ScAl2N3 (P3m1), +2% biaxial strain in the (0001) plane by GGA-PBE -> energy relative to the unstrained cell 10.45 meV/atom, mean in-plane stress, positive in tension 6.745 GPa
CdZn3O4 (R3m) by r2SCAN0 -> theoretical band gap 2.59 eV; vs measured: CdZn3O4 (alloy, P63mc): band gap = 2.46 eV (film, near-band-edge luminescence)
AuBiSn$_{2}$O$_{6}$ (Pmm2) by HSE06@PBE -> theoretical smallest direct gap 1.489 eV
TaVO$_{5}$ (Cm), +4.5% uniaxial strain along [100] by GGA-PBEsol (remark: doubtful) -> electron effective mass 3.71 electron masses
Ge2Bi2Te, sheet by PW91 -> work function 4.11 eV
Zn4SeTe3 (R3m) by PET-OMAD-S (machine-learned potential) -> formation energy -0.45 eV per atom
SrPbTi$_{2}$O$_{6}$ (P4/mmm), on the lattice of SrPbSn2O6 by GGA-PBEsol (remark: doubtful) -> electron effective mass 0.69 electron masses
TaWCN (R3m) by PET-MAD-S 1.6 (machine-learned potential) (remark: without LO-TO splitting) -> highest zone-center phonon 727 cm⁻¹
CdCu$_{2}$O$_{3}$ (P3m1) by GGA-PBEsol -> formation energy -0.60 eV per atom
RhNi$_{2}$ (P$\bar{3}$m1) by GGA-PBE -> volume 12.3 Å³ per atom
SbFeSe$_{3}$ (R3) by GGA-PBEsol -> magnetic moment 0.00 μB per atom
cubic perovskite PbZrO$_{3}$ by PBE+SOC -> theoretical smallest direct gap 2.181 eV